Computed values

Q: What does HSE06 with independent particles give for MnZnAl2Sb2Te2 in R3m (wavelength: 248)?
A: The linear absorption coefficient at a wavelength of 248 nm from HSE06 hybrid-functional bands is 128.46 per μm and the ε_∞ (HSE06-IPA) is 8.01.

Q: What does DFT (r2SCAN) give for xenotime-type lutetium phosphate?
A: The formation energy is -3.3 eV per atom.
When LuPO4 (I41/amd) is measured, the formation enthalpy is -1956 kJ/mol (powder, 298.15 K, oxide-melt solution calorimetry).